Calculated properties

We ran PBEsol on Rb4TiSe4 (#215) and found that its volume per atom is 35.4 Å^3/atom.
When Ir2CoNi5Si8 (#6) is calculated with PBE, the volume per atom is 12.8 Å^3/atom.
We ran PBE+D3(BJ) on Hf2S3Se (P3m1) (remark: doubtful) and found that its volume per atom is 22.3 Å^3/atom.
We ran PBEsol on Rb4AgFeF8 (#12) (remark: not the ground state) and found that its volume per atom is 18.3 Å^3/atom.
We ran PET-OMat-S (machine-learned potential) on TbNi4Si (#65) (under biaxial strain of +1% in the (001) plane) and found that its volume per atom is 13.8 Å^3/atom.
When CdHgSe2 (R3m) is calculated with MACE-MPA-0 (machine-learned potential), the volume per atom is 30.7 Å^3/atom.
When Ge3Si2 (#166) (under biaxial strain of -1.2% in the (0001) plane) is calculated with r2SCAN, the volume per atom is 21.3 Å^3/atom.
When Ge (Ia-3) is calculated with PET-OMAD-S (machine-learned potential), the volume per atom is 20.9 Å^3/atom. In experiments on Ge (Fd-3m), the volume is 22.63 Å³/atom (298 K, diffraction).